- monoclinic TlSr2NbO6 in #14: r2SCAN, averaged at 300 K direction-averaged hole mass 2.12 mₑ
- Ge3Te2Br2 in R-3m: hybrid DFT (HSE06) theoretical E_g^dir 1.28 eV
- tetragonal SrMg2Pt2 in #139: DFT (r2SCAN) magnetization M 0.00 μB per atom
- monoclinic NaCaCo2O4 in #10: DFT (r2SCAN) ΔE_f -1.79 eV per atom
- cubic Sc3SnC in #221: r2SCAN+rVV10 mean atomic volume 18.4 Å³ per atom
- Na3BiS4 in I-43m: DFT (r2SCAN) mean atomic volume 23.6 Å³ per atom
- LiWSiN3 in P63mc: DFT (r2SCAN) theoretical E_g^dir 2.09 eV
- tetragonal KNiAs in #129: r2SCAN+rVV10 current spin polarization P (majority minus minority) 0.0 %, square root of the Fermi-surface average of v_F² 4.10 10⁵ m/s, lowest plasma frequency ω_p along any direction 1.63 eV, ρ × λ 13.6 10⁻¹⁶ Ω m², ρλ figure of merit along the optimum axis 10.0 10⁻¹⁶ Ω m², ρ × λ (worst-case axis) 49.4 10⁻¹⁶ Ω m²
- hexagonal Li2NiGe3 in #194: r2SCAN, for the best-conducting or the mean polarisation (remark: above a zero of ε1 at 0.56 eV that is too damped to count) lowest plasmon energy (best-conducting or mean polarization) 16.12 eV
- B2 ScRu in Pm-3m: DFT (r2SCAN) spectrally averaged (700–1350 nm) volume-normalised absorption of a small nanosphere in water 10.1 μm² per μm³, spectrally averaged (400–700 nm) volume-normalised absorption of a small nanosphere in water 15.3 μm² per μm³
- tetragonal silicon dioxide in #87: r2SCAN+rVV10 magnetization M 0.00 μB per atom
- rhombohedral RbGa7 in #166: r2SCAN+rVV10 magnetization M 0.00 μB per atom
- monoclinic Sn3I8Cl12 in #5: r2SCAN+rVV10 with independent particles and HSE06's gap, at long wavelengths static birefringence Δn (IPA) 0.861, index of refraction n(λ → ∞) at the independent-particle level 2.28
- Ca2ScTaO6 in R3: DFT (r2SCAN) ΔE_f -3.48 eV per atom
- Zr2N2Se in P-3m1: r2SCAN+rVV10 mean atomic volume 15.2 Å³ per atom
- epsilon-zinc(II) hydroxide: G0W0 from r2SCAN (with r2SCAN's spin-orbit coupling added) theoretical spin-orbit-corrected G0W0 minimum direct gap 6.16 eV, theoretical difference between the direct and fundamental band gaps (G0W0+SOC) 0.00 eV
- wurtzite-kesterite Ag2ZnSiS4: hybrid DFT (HSE06) theoretical E_g^dir 3.10 eV [observed: band gap 3.28 eV (monoclinic, direct)]
- cubic NaCdBi in #216: DFT (r2SCAN) ΔE_f -0.31 eV per atom
- cubic Tl3AgI4 in #217: r2SCAN+rVV10 mean atomic volume 35.5 Å³ per atom
- orthorhombic MgPH in #40: hybrid DFT (HSE06) theoretical band gap E_g 2.87 eV
- Ba2PbSnO6 in Fm-3m: DFT (r2SCAN) magnetization M 0.00 μB per atom
- trigonal Rb9Tl7V8O28 in #156: DFT (r2SCAN) vertical energy spacing from the valence band edge to the next band below 0.64 eV, minimum interband spacing to the next-higher band over near-edge electron states 0.00 eV, smallest separation ΔE_min to the next band for near-edge hole states 0.48 eV, splitting between the spin-up and spin-down conduction band minima 0.00 eV, energy separation between the VBM and the opposite-spin valence band edge 0.00 eV
- monoclinic zirconium fluoride in #14: DFT (r2SCAN) mean atomic volume 12.0 Å³ per atom [observed: ZrF4 (P42/m): volume 12.04 Å³/atom (293 K, diffraction)]
- monoclinic Rb2W4O13 in #14: DFT (r2SCAN) D_calc 6.70 g/cc, decomposition energy (negative if stable) -24 meV/atom, E_coh 6.08 eV per atom